When electrons in perovskite KMgH3 is calculated with r2SCAN+SOC, the thermoelectric power (TEP) at 600 K with doping of 1e+18 per cubic centimetre is -455 μV K⁻¹, the thermoelectric power (TEP) at 600 K with doping of 1e+19 per cubic centimetre is -262 μV K⁻¹ and the thermoelectric power (TEP) at 600 K with doping of 1e+20 per cubic centimetre is -98 μV K⁻¹. We ran r2SCAN on InAlIrO6 (P-31c) (remark: without LO-TO splitting) and found that its highest-frequency Γ mode without LO–TO splitting is 747 cm⁻¹. When Y2Ag3ScS6 (C2/m) is calculated with r2SCAN (remark: has imaginary modes; without LO-TO splitting), the highest-frequency Γ mode without LO–TO splitting is 329 cm⁻¹. We ran r2SCAN on monoclinic CaCoN3 (C2/m) and found that its energy above the convex hull is 29 meV/atom, its cohesive energy E_c is 4.64 eV atom⁻¹ and its theoretical density is 3.18 g/cm^3. When electrons in Ga2Ge2O7 (P21/c) is calculated with HSE06+SOC, the maximum power factor divided by relaxation time at 300 K is 2.3 ×10¹⁰ W/(m K² s), the maximum power factor divided by relaxation time at 600 K is 6.5 ×10¹⁰ W/(m K² s) and the maximum power factor divided by relaxation time at 900 K is 12 ×10¹⁰ W/(m K² s). We ran r2SCAN+rVV10 on rhombohedral Na2Sn(OH)6 (R-3) and found that its calculated E_g is 4.2 eV. When tetragonal Ba4Ga4SnSe12 (P-421c) is calculated with r2SCAN and r2SCAN+rVV10, the frequency of the highest polar LO mode is 286 cm⁻¹. When tetragonal CaCu4P2 (P42/mnm) is calculated with r2SCAN, the per-axis rms displacement of Ca atoms from equilibrium at 298 K is 0.078 angstrom, the per-axis rms displacement of Cu atoms from equilibrium at 298 K is 0.091 angstrom and the per-axis rms displacement of P atoms from equilibrium at 298 K is 0.076 angstrom. When orthorhombic La2Fe2S5 (Cmc21) is calculated with r2SCAN, the average on-site IFC (La) is 114 N/m, the average on-site IFC (Fe) is 91 N/m and the average on-site IFC (S) is 102 N/m. When tetragonal Rb2PdI2Br4 (I4/mmm) is calculated with HSE06+SOC, the undoped thermopower at 600 K with ∇T along a is 110 μV K⁻¹, the undoped thermopower at 900 K with ∇T along a is 118 μV K⁻¹, the undoped c-axis Seebeck coefficient at 600 K is -726 μV K⁻¹ and the undoped c-axis Seebeck coefficient at 900 K is -525 μV K⁻¹. We ran r2SCAN on monoclinic LaAu2(SO4)4 (C2/m) (T/K = 300) and found that its median group speed of heat-carrying modes in the direction of poorest heat conduction is 1.3 km/s and its median lifetime of heat-carrying phonons along the direction of lowest thermal conductivity is 9.3 ps. We ran r2SCAN+rVV10 on CsSmZnTe3 (Cmcm) (at 300 K) and found that its median group velocity of heat-carrying phonons along the direction of highest thermal conductivity is 1.2 km/s and its median phonon scattering time for heat-carrying modes in the direction of best heat conduction is 11 ps. We ran r2SCAN and r2SCAN+rVV10 on wurtzite AlSb (P63mc) and found that its static dielectric constant κ is 11. When AlSb (zincblende, F-43m) is measured, the static permittivity is 11. We ran r2SCAN on orthorhombic LiInS2 and found that its F_vib(50 K) is 42 meV/atom, its F_vib(100 K) is 39 meV/atom, its F_vib(200 K) is 24 meV/atom, its F_vib(298 K) is -1 meV/atom, its F_vib(600 K) is -118 meV/atom and its F_vib(1000 K) is -332 meV/atom. When electrons in rhombohedral RbTl(SO4)2 (R32) is calculated with HSE06+SOC, the thermoelectric power (TEP) at 900 K with doping of 1e+18 per cubic centimetre is -699 μV K⁻¹, the thermoelectric power (TEP) at 900 K with doping of 1e+19 per cubic centimetre is -501 μV K⁻¹, the thermoelectric power (TEP) at 900 K with doping of 1e+20 per cubic centimetre is -304 μV K⁻¹ and the thermoelectric power (TEP) at 900 K with doping of 1e+21 per cubic centimetre is -111 μV K⁻¹. We ran r2SCAN+rVV10 on pyrite-type MnTe2 (remark: without LO-TO splitting) and found that its highest-frequency Γ mode without LO–TO splitting is 174 cm⁻¹. In the lab, it shows a highest zone-centre phonon of 183 cm⁻¹ (single crystal, polarised Raman scattering). When electrons in monoclinic ScTaO4 (P21/c) is calculated with HSE06+SOC, the thermoelectric power (TEP) at 900 K with doping of 1e+18 per cubic centimetre is -661 μV K⁻¹, the thermoelectric power (TEP) at 900 K with doping of 1e+19 per cubic centimetre is -463 μV K⁻¹, the thermoelectric power (TEP) at 900 K with doping of 1e+20 per cubic centimetre is -268 μV K⁻¹ and the thermoelectric power (TEP) at 900 K with doping of 1e+21 per cubic centimetre is -90 μV K⁻¹. We ran r2SCAN on tetragonal TiCu2P (I41/amd) and found that its axial strain ε_a (%) at a volume strain of 1% is 0.33 and its % change in c per 1% change in cell volume is 0.34. We ran r2SCAN on trigonal Tm2O2(CN2) (P-3m1) (T/K = 300) and found that its phononic part of the thermal conductivity is 8.7 W/mK, its κ_L (isotopically pure) is 8.7 W/mK, its lattice thermal conductivity κ_L for 100 nm grains is 6.2 W/mK, its lattice thermal diffusivity is 3.8 mm²/s, its ρc_v is 2.26 MJ/(m³ K) and its anharmonic phonon linewidth as a percentage of phonon frequency (weighted by heat capacity) is 1.8. We ran PBEsol+SOC on A15 Zr3Au and found that its superconducting T_c for a Coulomb pseudopotential of 0.10 is 4.5 K and its superconducting T_c for a Coulomb pseudopotential of 0.16 is 2.1 K. We ran HSE06+SOC on electrons in triclinic C6H12Li2O12S2 (P-1) (remark: The electrons are so heavy that they may hop rather than move in bands, which the calculation assumes) and found that its thermoelectric power (TEP) at 900 K with doping of 1e+18 per cubic centimetre is -753 μV K⁻¹, its thermoelectric power (TEP) at 900 K with doping of 1e+19 per cubic centimetre is -554 μV K⁻¹, its thermoelectric power (TEP) at 900 K with doping of 1e+20 per cubic centimetre is -355 μV K⁻¹ and its thermoelectric power (TEP) at 900 K with doping of 1e+21 per cubic centimetre is -145 μV K⁻¹. When holes in monoclinic K3SiTe3 (C2/m) is calculated with r2SCAN+SOC, the thermoelectric power (TEP) at 900 K with doping of 1e+18 per cubic centimetre is 674 μV K⁻¹, the thermoelectric power (TEP) at 900 K with doping of 1e+19 per cubic centimetre is 476 μV K⁻¹, the thermoelectric power (TEP) at 900 K with doping of 1e+20 per cubic centimetre is 282 μV K⁻¹ and the thermoelectric power (TEP) at 900 K with doping of 1e+21 per cubic centimetre is 108 μV K⁻¹. We ran HSE06+SOC on monoclinic Cu2CdSnSeS3 (Cm) and found that its undoped electrical conductivity over relaxation time at 600 K is 0.00038 ×10¹⁸ per Ω m s and its undoped electrical conductivity over relaxation time at 900 K is 0.017 ×10¹⁸ per Ω m s. We ran r2SCAN on ScAl3C3 (P63/mmc) and found that its static dielectric constant κ is 132.